Calculated properties

Calculations on CuAu-ordered GaAlN$_{2}$ [P$\bar{4}$m2, No. 115] (-1% (001) biaxial strain) with GW (G₀W₀@PBE) yield a calculated band gap E$_{g}$ of 4.38 eV.

Calculations on Ga$_{4}$P$_{3}$As [P$\bar{4}$m2, No. 115] with GW (G₀W₀@PBE) yield a calculated band gap E$_{g}$ of 1.89 eV. In experiments on GaP0.75As0.25 (alloy, F-43m), the band gap is 2.12 eV (300 K, indirect, single-crystal epitaxial film, optical measurement).

Calculations on wurtzite cadmium telluride with r²SCAN+D3(BJ) yield a calculated band gap E$_{g}$ of 1.30 eV. Experimentally, CdTe (wurtzite, P63mc) has a band gap of 1.53 eV (nanostructure, micro-photoluminescence).

With PBE0@PBE, we obtain for B3 magnesium selenide a calculated band gap E$_{g}$ of 4.25 eV. As measured, MgSe (F-43m) has a band gap of 4.05 eV (zinc blende, 300 K).

With GW (G₀W₀@PBE), we obtain for aluminum arsenide [F$\bar{4}$3m, No. 216] (lattice parameters set to AlP values) a calculated band gap E$_{g}$ of 1.91 eV. When unstrained AlAs (cubic, F-43m) is measured, the band gap is 2.16 eV (indirect).

Calculations on TiNbCN [P3m1, No. 156] with HSE03 yield a calculated band gap E$_{g}$ of 0.00 eV.

Calculations on rhombohedral germanium telluride (-2% (0001) biaxial strain) with PW91 yield a calculated band gap E$_{g}$ of 0.41 eV. Experiment gives unstrained GeTe (R3m) an optical gap of 0.8 eV (crystalline, approximate absorption edge, probably Burstein-shifted above the true gap).

With PBE, we obtain for bcc rubidium (+2.4% biaxial strain parallel to (111), zero out-of-plane strain) a calculated band gap E$_{g}$ of 0.00 eV. In experiments on unstrained Rb (Im-3m), the band gap is 0 eV (a metal, no gap).

With PBE0@PBE, we obtain for rhombohedral lanthanum aluminate [R$\bar{3}$c, No. 167] (+1% biaxial strain parallel to (0001), zero out-of-plane strain) a calculated band gap E$_{g}$ of 6.75 eV. Experiment gives unstrained LaAlO3 (perovskite, R-3c) a band gap of 5.6 eV.

Calculations on nickel(II) telluride [P6$_{3}$/mmc, No. 194] (lattice parameters set to PdTe values) with PW91 yield a calculated band gap E$_{g}$ of 0.00 eV.

Calculations on B1 strontium sulfide (+4.5% (111) biaxial strain) with GW (G₀W₀@PBE) yield a calculated band gap E$_{g}$ of 3.86 eV. In experiments on unstrained SrS (Fm-3m), the band gap is 4.32 eV (an indirect gap, at an unstated temperature).

Calculations on B2AsSb [R3m] (+4.5% biaxial strain in the (11-20) plane) with HSE06@PBE yield a calculated band gap E$_{g}$ of 0.87 eV.